Calculated properties

## Hf4CN [Cmmm], (010) surface, 11.3 Å film
DFT-r2SCAN results
electronic density of states near the Fermi level (within about 0.2 eV): 0.643 states/eV per atom

## MgIn₃Sn₂ intermetallic [#65], (010) slab, 21.4 Å film
optB88-vdW results
remark: doubtful
electronic density of states near the Fermi level (within about 0.2 eV): 0.433 states/eV per atom

## As3 Sb1 Te3 [#8]
r2SCAN+D3(BJ) results
remark: doubtful: it includes the strain energy of another functional's geometry
mixing enthalpy with respect to R-3m Sb₄Te₃ and R-3m As₄Te₃: 0.818 meV atom⁻¹

## B2 Nb4 S1 Sn1 [#187], neutral vacant sulfur site (VS), 32-atom cell
r2SCAN+D3(BJ) results
electronic density of states near the Fermi level (within about 0.4 eV): 0.432 states/eV per atom

## L12 Ni₃Sn [#221], calcium dopant on a nickel site (CaNi), 16.7% Ca
DFT-r2SCAN results
average distance from the dopant site to its 12 nearest neighbors: 2.932 angstrom
relative change in volume per atom: 19.73 %

## As1 Sb1 Te3 [#62]
HSE06+D3 results
theoretical bandgap: 0.79 eV

## ordered GaTe₀.₅Se₀.₅ [#187], antimony dopant on a tellurium site (SbTe), 1 in 8
PBEsol+D3(BJ) results
remark: doubtful
M_tot per cell: 0.074 Bohr magnetons
largest single-site spin moment (m_max): 0.004 Bohr magnetons

## Pd₂NiAu intermetallic [#123], (110) slab, 7.9 Å film
EAM (force field) results
surface energy per unit area: 1.46 J/m^2

## MgTi2O5 [C2/c]
DFT-HSE06 results
theoretical largest E_g near the Fermi energy: 4.401 eV
theoretical HOMO-LUMO energy gap ΔE_HL: 4.401 eV
lab value: MgTi2O5 (pseudobrookite, Cmcm): band gap 3.4 eV

## HfAuAg intermetallic [#129], neutral vacant silver site (VAg), 24-atom cell
vdW-DF-cx results
electronic density of states near the Fermi level (within about 0.4 eV): 0.424 states/eV per atom

## Ga2 Hg1 Po4 [#82], zinc dopant on a gallium site (ZnGa) (site 1 of 2), 1 in 10
DFT-r2SCAN results
cell length a: 6.349 angstrom
c-axis lattice parameter: 12.28 angstrom
average distance from the dopant site to its 4 nearest neighbors: 2.731 angstrom
relative change in volume per atom: -0.590 %

## ordered Cd₀.₅Hg₀.₅S(010) [#26], 7.2 Å film
r2SCAN+rVV10 results
surface energy per unit area: 0.33 J/m^2

## As1 Ga3 In4 P6 [#160], antimony dopant on a phosphorus site (SbP) (site 1 of 6), 1 in 18
PET-OMat-S+D3(BJ) (machine-learned potential) results
substitutional energy: 0.37 eV

## In2AlAs3 [C2221], (110) surface, 11.3 Å film
rMS-RPBEl results
theoretical minimum direct energy gap: 1.090 eV

## Hg2ZnO3 [Cmc21], neutral Zn vacancy, 36-atom cell, from the pure elements
r2SCAN+D3(BJ) results
remark: doubtful: it includes the strain energy of another functional's geometry
formation enthalpy: 6.23 eV

## CoNi3Cu2Al6 [P4mm], Au substituting for Ni (site 2 of 3), 16.7% Au
DFT-PBEsol results
electronic density of states near the Fermi level (within about 0.4 eV): 0.339 states/eV per atom
spin polarization around the Fermi energy: 3.44 %
M_tot per cell: 0.583 Bohr magnetons
largest single-site spin moment (m_max): 0.319 Bohr magnetons

## As3 Ga1 In3 P1(010) [#8], 6.3 Å film
DFT-HSE06 results
ionization energy: 5.41 eV

## KV3Sb5 [P6/mmm], Si substituting for Sb (3-fold site), 1 in 15
DFT (LDA) results
electronic density of states near the Fermi level (within about 0.4 eV): 0.585 states/eV per atom

## strontium calcium selenide (SrCa₅Se₆) [#12]
HISS results
remark: doubtful
electron band mass: 0.37 mₑ

## UV₂ intermetallic [#227], neutral vacant uranium site (Va(U)), 24-atom cell, V-rich
DFT-PBEsol results
formation enthalpy: 5.05 eV

## Ag2GeSTe2 [Cmc21], (100) surface, 6.5 Å film
DFT-HSE06 results
average nearest-neighbor distance: 2.488 angstrom
film thickness (nucleus to nucleus): 4.453 angstrom
minimum nearest-neighbour distance: 2.320 angstrom

## A15 Mo₃Si [#223], palladium dopant on a silicon site (PdSi), 12.5% Pd
r2SCAN+SOC results
electronic density of states near the Fermi level (within about 0.4 eV): 0.463 states/eV per atom

## TiSi [Cmmm], (100) surface, 9.0 Å film
DFT-HSE06 results
remark: doubtful: it includes the strain energy of another functional's geometry
surface energy per unit area: 1.74 J/m^2

## strontium lanthanum nickel oxide (SrLaNiO₄) [#63]
r2SCAN-L results
remark: doubtful: it includes the strain energy of another functional's geometry
formation energy per atom: -2.59 eV per atom

## As1 I5 Pb4(100) [#12], 9.6 Å film
HISS+SOC results
theoretical minimum direct energy gap: 0.980 eV

## As2 Bi3 Ca3 P1 Se3 [#8]
MACE-MPA-0 (machine-learned potential) results
modulus of rigidity (Hill average): 29.00 GPa
Hill Young's modulus E_H: 72.56 GPa
highest Gamma-point phonon wavenumber of the calculated cell: 211.7 1/cm
isotropic Poisson ratio (VRH): 0.251
polycrystalline longitudinal sound velocity: 3.846 km s⁻¹
polycrystalline transverse sound velocity: 2.218 km s⁻¹

## Rh₄NiIn₅ intermetallic [#123]
SevenNet-l3i5 (machine-learned potential) results
formation energy per atom: -0.38 eV per atom

## Zn6Se5Te [P31m]
PBEsol+D3 results
theoretical minimum direct energy gap: 1.057 eV

## zinc selenide (ZnSe) [#160], aluminum dopant on a zinc site (AlZn) (site 1 of 3), 1 in 12
PET-OMat-S (machine-learned potential) results
substitutional energy: 0.60 eV

## Rb2ZrCl4Br2 [C2/m], In substituting for Zr, 1 in 4
DFT-HSE06 results
theoretical largest E_g near the Fermi energy: 4.011 eV
largest single-site spin moment (m_max): 0.147 Bohr magnetons
lab value: undoped Rb2ZrCl4Br2 (alloy, Fm-3m): optical gap 3.78 eV (optical band gap)

## Ga4AlAs5 [I-4], (100) surface, 13.5 Å film
DFT-r2SCAN results
ionization energy: 4.70 eV

## Hf₂RuZn intermetallic [#123]
HSEsol results
remark: doubtful
average Fermi velocity: 5.228 10⁵ m/s